Simulation summary

Task: estimate the PET-MAD-S 1.6 (machine-learned potential) result for WSiC$_{2}$ (space group P3m1) (biaxially strained by +1.2% in the (10$\bar{1}$0) plane).
Answer: cell volume per atom 11.6 Å³/atom

Q: What does GGA-PBEsol give for NbTaSrLi$_{2}$Se$_{7}$ (space group Cmmm)?
A: The cell volume per atom is 22.4 Å³/atom.

Task: estimate the LDA result for PdCo$_{2}$Mn (space group P4mm) (remark: doubtful: it relaxed to a cell whose proportions differ from the given one's by over 8%).
Answer: cell volume per atom 11.1 Å³/atom

Experiment gives TlCl (Pm-3m) a volume of 29.68 Å³/atom (diffraction).
Task: estimate the GGA-PBE result for B1 TlCl.
Answer: cell volume per atom 34.5 Å³/atom